hexagonal hafnium zirconium nitride HfZr5N6 in P63/mcm, No. 193 was studied in PBEsol, where its V/N equals 11.7 Å^3/atom.
Within r2SCAN+rVV10, monoclinic sodium praseodymium ruthenium oxide NaPr2RuO6 in P21/c, No. 14 is found to have a V/N of 12.9 Å^3/atom. As measured, it has a volume of 12.89 Å³/atom (diffraction).
Within r²SCAN, monoclinic hafnium nitride Hf6N5 in C2/m, No. 12 is found to have a V/N of 12.6 Å^3/atom.
Within r²SCAN, orthorhombic manganese iron germanide Mn2FeGe3 in P212121, No. 19 is found to have a V/N of 13.7 Å^3/atom.